First-principles data

Formula & Symmetry & Case & experimental value & Method & Remark & Result \\
\hline
Ta$_3$Nb$_4$VC$_2$N$_6$ & #8 & - & - & PBE & - & density of states within about 0.4 eV of the Fermi level 0.356 states/eV per atom \\
Mg3CdZn4O8 & Pm & neutral Mg vacancy (site 2 of 3), 32-atom cell, from the pure elements & - & PBE & - & formation energy 8.0 eV \\
LaSO & #64 & - & volume 19.43 Å³/atom (diffraction) & PET-MAD-S 1.6+D3(BJ) (machine-learned potential) & - & volume 19 Å³/atom \\
rock-salt scandium phosphide & - & - & - & PBEsol & - & density of states within about 0.4 eV of the Fermi level 0.146 states/eV per atom \\
1T-PtSe2 & P-3m1 & - & volume 20.18 Å³/atom (diffraction) & PBE+D3(BJ) & - & volume 20 Å³/atom \\
Cu$_3$NbSe$_2$S$_2$ & #35 & - & - & PBE & - & mean electronic relative permittivity 6.867; long-wavelength refractive index (mean over directions) 2.620 \\
LiSr$_3$AsO$_6$ & #167 & - & - & r²SCAN & - & hole mass (harmonic mean over directions) 2.031 m_e \\
WSeTe & #186 & two-dimensional structure, 2L & - & HSEsol & - & calculated band gap 1.3 eV \\
Ba$_2$IrO$_4$ & #139 & nitrogen replacing oxygen (next to 1 Ir), 1/20 substitution & - & PBE & - & density of states within about 0.4 eV of the Fermi level 0.462 states/eV per atom \\
W$_2$MoS$_4$Se$_2$ & #8 & two-dimensional structure, 1-layer & - & LDA & doubtful & electron affinity 4.3 eV \\
gray arsenic & - & bismuth substitutional, 1/32 substitution & - & PBEsol & - & substitution energy 0.3 eV \\
Hf$_3$TiC$_4$ & #123 & (110) face, film thickness 6.8 Å & - & PBEsol & - & mean distance to the nearest neighbour 2.201 Å; distance between the film's outermost nuclei 4.601 Å; shortest distance between two atoms 2.075 Å \\